[DFT (r2SCAN)] Al5Y intermetallic (P4/mmm, No. 123): formation energy per atom = -0.1 eV per atom
[DFT (PBEsol)] ordered CaS0.5Se0.5 (R-3m, No. 166), ε_biax = -1.5% in the (0001) plane: mean atomic volume = 23 Å^3/atom
[EAM (force field)] TiPtCu4 (F-43m): mean atomic volume = 13 Å^3/atom
[PET-OMAD-S (machine-learned potential)] strontium lead sulfide Sr4PbS5 (I4/mmm, No. 139): mean atomic volume = 26 Å^3/atom
[r2SCAN+D3(BJ)] KNaMg2P2 (P4mm): mean atomic volume = 23 Å^3/atom
[HSE12s] Si2S3O (C2, No. 5), ε_biax = +3% in the (010) plane: computed min. direct gap = 4.535 eV, elastic strain energy = 10.17 meV atom⁻¹, avg. in-plane stress (+ = tension) = 2.527 GPa
[DFT (PBEsol)] lanthanum zirconium bismuth oxide LaZrBiO6 (P312, No. 149): formation energy per atom = -2.5 eV per atom
[DFT (PBEsol)] ordered Al0.5Ga0.5P0.5As0.25Sb0.25 (Pmm2, No. 25): polycrystalline P-wave velocity = 5.547 km s⁻¹, isotropic aggregate V_S = 3.156 km s⁻¹, Debye temperature from elastic constants = 368.0 K
[DFT (r2SCAN)] indium gallium zinc oxide (InGaZnO4) (R3m, No. 160), ε_biax = -1% in the (10-10) plane: mean atomic volume = 12 Å^3/atom
[hybrid DFT (HSE06)] stannite CdCu2SiTe4: computed band gap E_g = 1.3 eV
[HSE12s] ordered Ta0.5Nb0.5Au (P4/mmm, No. 123) (remark: doubtful): DOS near E_F (about ±0.2 eV) = 0.507 states/eV per atom, mean Fermi speed = 5.647 10⁵ m/s
[hybrid DFT (HSE06)] GeO2 (P21/c), on the lattice of TiO2: computed min. direct gap = 2.882 eV [experimental value: unstrained GeO2 (rutile, P42/mnm): band gap = 4.6 eV (single crystal, spectroscopic ellipsometry)]